Formula, Symmetry, System, observed, Functional, Remark, Result
corundum-type Ta₂Mg₄O₉, -, ε_biax = +2.4% in the (11-20) plane, "unstrained Ta2Mg4O9 (P-3c1): a = 5.163, c = 14.035 Å (single crystal, single-crystal X-ray diffraction)", r²SCAN, -, a 5.223 Å; lattice parameter c 14.36 Å; ρ 6.026 g cm⁻³; mean nearest-neighbour distance 1.970 Å; shortest Ta nearest-neighbour distance 1.903 Å; distance from tantalum to the furthest atom in its first coordination sphere 2.152 Å
Al₂GaBN₄, P-6m2, pressurized to 3 GPa, -, PBE+D3(BJ), -, average volume per atom 11 Å³/atom
Ni₂Zr₂GeSi₃, Pm, -, -, PBEsol, -, average DOS within approximately ±0.2 eV of the Fermi level 0.558 states/eV per atom
CrSiTe3, -, sheet, -, HSE03, -, ionization potential (IP) 5.2 eV
LaLuO3, P3m1, -, "LaLuO3 (perovskite, Pnma): optical gap = 5.6 eV", PBE0@PBE, -, computed lowest direct band-gap energy E_dir 6.798 eV
LaAsO4, I41/amd, at 4 GPa, -, PET-OMat-S+D3(BJ) (machine-learned potential), without LO-TO splitting, top zone-centre optical mode 851 cm-1
Ni₃Fe₅, Cmmm, -, -, r²SCAN, -, average DOS within approximately ±0.2 eV of the Fermi level 0.709 states/eV per atom; spin polarization near the Fermi level -63.13 %; maximum local spin moment 2.693 μB
AlInN₂, P-6m2, -, -, SevenNet-l3i5+D3(BJ) (machine-learned potential), -, ΔEf -0.4 eV/atom
K2PtH6, Fm-3m, +2.4% biaxial strain in the (110) plane, -, HSE06, -, computed E_gap 5.0 eV
AlGa₂InSe₆, R3, ε_biax = +2.4% in the (0001) plane, -, PBEsol, -, a 6.730 Å; lattice parameter c 17.36 Å; ρ 5.524 g cm⁻³; mean nearest-neighbour distance 2.585 Å; shortest Se nearest-neighbour distance 2.562 Å; distance from selenium to the furthest atom in its first coordination sphere 2.820 Å
FeClI, -, 2D sheet, -, PBEsol, doubtful, workfunction 5.3 eV
Ir₂RuTiO₈, Pmmm, ε_biax = +1% in the (001) plane, -, PBE, -, average DOS within approximately ±0.4 eV of the Fermi level 0.530 states/eV per atom; energy relative to the unstrained structure 3.995 meV atom⁻¹; average in-plane stress (tensile positive) 5.893 GPa